{"compound": "Ta₃Pt₄", "space_group": "I4/mmm, no. 139", "method": "r²SCAN-L", "volume [A^3/atom]": 16.7}
{"compound": "Nd₂AuZnSi₂", "space_group": "P6̄m2, no. 187", "system": "P = 6 GPa", "method": "r²SCAN", "volume [A^3/atom]": 21.0}
{"compound": "TiRh2Zn", "space_group": "Fm-3m", "method": "HSEsol+SOC", "volume [A^3/atom]": 13.4}
{"compound": "KAsF6", "space_group": "R-3", "system": "+3% uniaxial strain along [0001]", "method": "GGA-PBEsol", "volume [A^3/atom]": 14.8, "measured": "unstrained KAsF6 (R-3): volume = 14.17 Å³/atom (291 K, diffraction)"}